| Crystal | Symmetry | Case | Functional | Remark | Ionisation energy [eV] | measured |
|---|---|---|---|---|---|---|
| InGaN2 | I-42d | (110) slab, 3.4 Å thin film | DFT (PBE) | - | 5.53 | - |
| Ga5P4Sb | Imm2 | (100) surface, 6.0 Å film | DFT (PBE) | - | 5.23 | - |
| zinc-blende ZnS | F-43m | (110) slab, 17.0 Å thin film | PBEsol+D3(BJ) | - | 6.04 | ionisation energy 7.5 eV ((110) face, photoemission) |
| K2Sn2AsSb | P3m1 | (11-20) surface, 4.3 Å film | DFT (PBE) | - | 3.13 | - |
| anatase-type ZrO2 | I41/amd | (110) slab, 5.6 Å thin film | DFT (PBE) | - | 6.48 | - |
| ZrSSe | P3m1 | two-dimensional (2D) nanosheet, 2 layers thick | DFT-LDA | doubtful | 5.90 | - |
| 3R-MoSSe | - | two-dimensional (2D) nanosheet, 2 layers thick | DFT-LDA | doubtful | 4.67 | - |
| BiSbSe3 | R3m | sheet, 2 layers | HSEsol | doubtful | 5.65 | - |
| InAgTe2 | P-421m | (100) slab, 3.7 Å thin film | r2SCAN meta-GGA | - | 5.22 | - |
| HfZrO4 | Cmmm | (100) surface, 13.7 Å film | HSE06@PBE | - | 8.58 | - |
| Cs2O | - | (11-20)-oriented film, ca. 8 Å thick, outermost cesium exchanged for rubidium | HSE06@PBE | - | 2.95 | - |
| GaSb | - | (110) slab, 4.4 Å thin film | PBE+D3 | - | 4.85 | ionisation energy 4.76 eV (single crystal, (110) face, photoelectric threshold) |
| AgPS3 | C2/m | (110) slab, 17.0 Å thin film | PBE+D3 | - | 5.74 | - |
| Ge3N4 | - | (0001) film, about 8 Å thick, with P for the outermost N | DFT-LDA | - | 5.99 | - |
| NiClI | R3m | sheet, 1 layer | PBE+D3(BJ) | doubtful | 4.86 | - |
| Sc2CSe | R3m | (11-20) surface, 11.4 Å film | r2SCAN meta-GGA | - | 3.54 | - |